Calculated properties

Calculations on InPt2Zn (space group Pmmm, orthorhombic) with HSEsol+SOC yield an electronic density of states near the Fermi level (within about 0.2 eV) of 0.181 states/eV per atom. With r²SCAN, we obtain for Ba2BiO6Os (space group R-3, rhombohedral) (remark: not the ground state) a net spin moment of 0.30 μB/atom. Calculations on CaNb2O6 (calcium metaniobate) (space group C2/m, monoclinic) (on the lattice of CaV2O6) with G0W0+BSE yield a ground-state direct-exciton binding energy of 1.630 eV, a photon energy of the first optically allowed exciton resonance of 5.159 eV and a 589 nm refractive index with excitonic contributions included of 1.931. In experiments on CaNb2O6 (fersmite, Pbcn), the refractive index is 2.19 (at 589 nm, greatest principal value, natural mineral, about 6 wt% rare-earth oxides and 2 wt% TiO2). Calculations on Al4CO4 (aluminum tetraoxycarbide) (space group Cmc2_1, orthorhombic) (-0.5% biaxial strain in the (001) plane) with r²SCAN yield an atomic volume of 12.3 Å³ per atom. In experiments on unstrained Al4CO4 (Cmc21), the volume is 12.46 Å³/atom (diffraction).